{"formula": "InGaAsSb", "sg": "Pmm2", "xc": "PET-MAD-S 1.6 (machine-learned potential)", "volume [Å³/atom]": 28.6}
{"formula": "NiAl2", "sg": "Immm", "xc": "DFT (LDA)", "volume [Å³/atom]": 12.8}
{"formula": "ordered Hf0.5Ti0.5O2", "sg": "C2/m", "xc": "DFT (PBEsol)", "volume [Å³/atom]": 13.1}
{"formula": "delafossite CuGaO2", "sg": "R-3m", "lab value": "volume 11.32 Å³/atom (diffraction)", "xc": "CHGNet 0.3.0 (machine-learned potential)", "volume [Å³/atom]": 11.4}
{"formula": "TiSiC2", "sg": "P3m1", "xc": "PET-MAD-S 1.6 (machine-learned potential)", "volume [Å³/atom]": 11.7}
{"formula": "ordered Mo0.5W0.5O3", "sg": "P4mm", "xc": "DFT (PBE)", "volume [Å³/atom]": 14.4}
{"formula": "CdZnSSe", "sg": "R3m", "xc": "DFT (PBE)", "volume [Å³/atom]": 24.8}
{"formula": "CuPt-ordered Ga0.5Al0.5As", "sg": "R3m", "xc": "PET-OMAD-S+D3(BJ) (machine-learned potential)", "volume [Å³/atom]": 22.1}
{"formula": "Cs3KPd2Cl8", "sg": "Fmmm", "xc": "DFT (PBEsol)", "volume [Å³/atom]": 34.2}
{"formula": "LaAgCu", "sg": "P-6m2", "xc": "MACE-MPA-0 (machine-learned potential)", "volume [Å³/atom]": 23.2}
{"formula": "Nb4SiCN2", "sg": "I4/mmm", "xc": "revPBE", "volume [Å³/atom]": 12.7}
{"formula": "LaPd2AsP", "sg": "I4mm", "xc": "DFT (r2SCAN)", "volume [Å³/atom]": 18.6}
{"formula": "VO2(R)", "lab value": "volume 9.77 Å³/atom (diffraction)", "xc": "DFT (LDA)", "volume [Å³/atom]": 9.4}
{"formula": "Si2P2S", "sg": "Cmc21", "xc": "DFT (PBEsol)", "volume [Å³/atom]": 19.6}
{"formula": "SrCo2As2", "sg": "I4/mmm", "xc": "DFT (PBEsol)", "volume [Å³/atom]": 17.5}
{"formula": "CaZn5", "sg": "P6/mmm", "xc": "DFT (LDA)", "volume [Å³/atom]": 15.7}
{"formula": "HgZnSeTe", "sg": "P3m1", "xc": "PET-MAD-S 1.6 (machine-learned potential)", "volume [Å³/atom]": 29.0}
{"formula": "TiNbAlC", "sg": "P6_3mc", "xc": "DFT (PBE)", "volume [Å³/atom]": 14.3}
{"formula": "Rb2SnF6", "sg": "P-3m1", "xc": "CHGNet 0.3.0+D3(BJ) (machine-learned potential)", "volume [Å³/atom]": 17.6}
{"formula": "Cu2SO4", "sg": "Fddd", "xc": "r²SCAN+D3(BJ)", "volume [Å³/atom]": 12.2}
{"formula": "Si3CO8", "sg": "C2", "xc": "MACE-MPA-0 (machine-learned potential)", "volume [Å³/atom]": 12.3}
{"formula": "ZnCuSn6O8", "sg": "I4mm", "xc": "rev-vdW-DF2", "volume [Å³/atom]": 17.3}
{"formula": "zinc-blende GaP", "lab value": "volume 20.24 Å³/atom (diffraction)", "xc": "GFN1-xTB (tight binding)", "volume [Å³/atom]": 22.6}
{"formula": "ordered Sn0.5Si0.5O2", "sg": "Cmmm", "xc": "SevenNet-l3i5 (machine-learned potential)", "volume [Å³/atom]": 10.1}